Simulation summary

SrZnIn2Sn in I4mm | r2SCAN+D3(BJ) | cell volume per atom 26.0 Å³/atom
CuAu₃ in R3̄m | DFT (r2SCAN) | cell volume per atom 16.2 Å³/atom; vs experiment: CuAu3 (Pm-3m): volume 15.76 Å³/atom (diffraction)
Hf3Nb3Pd4Al6 in Amm2 | HSE12s | cell volume per atom 17.4 Å³/atom
Hf5ZrCO2 in Cm | DFT (PBEsol) | cell volume per atom 15.3 Å³/atom
ordered Cd₀.₇₅Hg₀.₂₅Se₀.₅S₀.₅ in Amm2 | Stillinger-Weber (force field) | cell volume per atom 26.3 Å³/atom
ScLiTe₂ in Pnnm | DFT (PBEsol) | cell volume per atom 24.6 Å³/atom
Pt₃Hf₂S₇Se₃ in Cm | rVV10 | cell volume per atom 21.9 Å³/atom
Al₂AuRh₂MnTi₂ in P4̄m2 | DFT (PBEsol) | cell volume per atom 14.0 Å³/atom
Zn₂NiY₃ in P2/m | r2SCAN+rVV10 | cell volume per atom 21.0 Å³/atom
AlY₃N in Pm3̄m | DFT (PBEsol) | cell volume per atom 21.0 Å³/atom
ordered InAs₀.₅Sb₀.₅ in I4̄2d | DFT (PBEsol) | cell volume per atom 31.3 Å³/atom
PtU₂C₂ in I4/mmm | CHGNet 0.3.0 (machine-learned potential) | cell volume per atom 15.4 Å³/atom
spinel germanium nitride | DFT (r2SCAN) | cell volume per atom 9.9 Å³/atom
LuYCl₆ in Fm3̄m | PET-MAD-S 1.6 (machine-learned potential) | cell volume per atom 35.7 Å³/atom
ordered AgInTe₁.₅S₀.₅ in C2 | DFT (PBEsol) | cell volume per atom 30.4 Å³/atom
Ni5Pd3B4 in Cm | BEEF-vdW | cell volume per atom 10.9 Å³/atom